Computed values

Measurements on BN (hexagonal (h-BN), P63/mmc) find a smallest direct gap of 6.4 eV (film, 300 K, photocurrent spectroscopy).
Task: estimate the DD-PBE0 result for BN [P-6m2, #187] (+1.5% uniaxial strain along [0001], other dimensions held).
Answer: computed smallest valence-to-conduction band gap at the same k-point 6.728 eV

Task: estimate the HSE06 result for Sn2PbSiO8 [C2/m, #12].
Answer: computed smallest valence-to-conduction band gap at the same k-point 2.017 eV